| Compound | Symmetry | Method | Cell volume per atom [Å³/atom] | expt. |
|---|---|---|---|---|
| LaTe2S | Cmcm, No. 63 | r2SCAN+rVV10 | 28.7 | - |
| Be2Ge | Fm-3m, No. 225 | r²SCAN | 12.8 | - |
| Be2Si | Fm-3m, No. 225 | r²SCAN | 12.3 | - |
| Y2Si2O7 | Fd-3m | r²SCAN | 10.1 | Y2Si2O7 (C2/m): volume 12.91 Å³/atom (100 K, diffraction) |
| hexagonal gallium monosulfide | - | r2SCAN+rVV10 | 21.5 | volume 21.57 Å³/atom (diffraction) |
| scandium digermanate | P43212, No. 96 | r2SCAN+rVV10 | 11.5 | - |
| PbMoO4 | P21/c | r2SCAN+U | 14.0 | PbMoO4 (I41/a): volume 14.88 Å³/atom (diffraction) |
| tungsten diboride | Pmmn, No. 59 | r²SCAN | 9.5 | WB2 (P6/mmm): volume 8.03 Å³/atom (diffraction) |
| WBO4 | Amm2 | r²SCAN | 9.7 | - |
| SiOS | C2221, No. 20 | vdW-DF-cx | 17.2 | - |
| Sn7TiO16 | Immm, No. 71 | r2SCANh | 11.8 | - |
| Cs2Hf3Ge3WO16 | Cm, No. 8 | r2SCANh | 22.2 | - |
| vanadium diboride | I41/amd, No. 141 | r²SCAN | 7.8 | VB2 (P6/mmm): volume 7.82 Å³/atom (diffraction) |
| Fe2Al | I4/mmm | r²SCAN | 12.4 | - |
| Al2BC | P3m1 | r²SCAN | 11.4 | - |
| BePt6RhTiSi | I4mm, No. 107 | r²SCAN | 14.6 | - |
| Zn4Ti | R-3m, No. 166 | r²SCAN | 14.7 | - |
| Al4Pd2Li | R-3m, No. 166 | r²SCAN | 15.4 | - |
| HfZr3N4 | P-3m1 | r²SCAN | 12.0 | - |
| Cu2Au2SiSe4 | I222 | r2SCAN+D4 | 22.1 | - |
| YPSe4 | P-1, No. 2 | r2SCAN+rVV10 | 27.0 | - |
| InAuBa2O4 | P4/mmm, No. 123 | r²SCAN | 18.5 | - |
| Al4Zn4MgCaGe4 | P-3m1, No. 164 | r²SCAN | 19.7 | - |
| Bi2CoMnO6 | P21/c | r2SCAN+U | 11.8 | - |
| platinum monosulfide | P42/mmc, No. 131 | r²SCAN | 18.7 | volume 18.36 Å³/atom (diffraction) |
| InIrBa4 | C2/c, No. 15 | r²SCAN | 39.7 | - |
| BeMg4Si10O25 | P2/c, No. 13 | r²SCAN | 12.1 | - |
| ordered Mg0.5Zn0.5O | P-6m2, No. 187 | r²SCAN | 11.1 | - |
| Bi8Ba7O24 | R32, No. 155 | r²SCAN | 16.5 | - |
| TaNbO4 | Cmmm | r²SCAN | 11.8 | - |
| PdRb6Ge4Cl24 | C2/m, No. 12 | r2SCAN+rVV10 | 28.6 | - |
| GaZnPt2 | P4/mmm, No. 123 | optB86b-vdW | 14.6 | - |